Task: estimate the PET-OMAD-S (machine-learned potential) result for Ag3Cu3SnSb [Pmm2] (remark: without LO-TO splitting).
Answer: highest zone-center phonon 190 cm⁻¹

Task: estimate the LDA result for zinc blende indium monoarsenide [F-43m] (biaxially strained by -0.8% in the (001) plane) (remark: without LO-TO splitting).
Answer: highest zone-center phonon 217 cm⁻¹
Experimentally, unstrained InAs (F-43m) has a highest zone-centre phonon of 221.8 cm⁻¹ (polycrystal, 295 K, micro-Raman).

Q: What does GGA-PBE give for Tl2Se [P63/mmc] (at 0.5 GPa) (remark: without LO-TO splitting)?
A: The highest zone-center phonon is 90 cm⁻¹.

Q: What does GGA-PBEsol give for AgBF$_{4}$ (silver fluoborate) [Cmcm] (remark: without LO-TO splitting)?
A: The highest zone-center phonon is 1049 cm⁻¹.

Q: What does GGA-PBEsol give for CuAu-ordered AISe (remark: without LO-TO splitting)?
A: The highest zone-center phonon is 203 cm⁻¹.
Measurements on AgInSe2 (I-42d) find a highest zone-centre phonon of 219 cm⁻¹ (single crystal, polarised far-infrared reflectivity at room temperature).

Q: What does r²SCAN give for zinc-blende HgSe [F-43m] (+0.75% biaxial strain in the (001) plane) (remark: without LO-TO splitting)?
A: The highest zone-center phonon is 116 cm⁻¹.
Measurements on unstrained HgSe (F-43m) find a highest zone-centre phonon of 132 cm⁻¹ (far-infrared reflectivity).

Task: estimate the GGA-PBEsol result for BAs (boron monoarsenide) [P6$_{3}$mc] (keeping the BP lattice) (remark: without LO-TO splitting).
Answer: highest zone-center phonon 854 cm⁻¹
In the lab, unstrained BAs (zinc blende, F-43m) shows a highest zone-centre phonon of 698 cm⁻¹ (single crystal, 294 K, Raman spectroscopy).

Q: What does WC give for InSe (indium(II) selenide) [Pnnm] (keeping the InS lattice) (remark: without LO-TO splitting)?
A: The highest zone-center phonon is 249 cm⁻¹.
Experiment gives unstrained InSe (γ (3R), R3m) a highest zone-centre phonon of 225 cm⁻¹ (single crystal, A1 nonpolar mode, Raman scattering).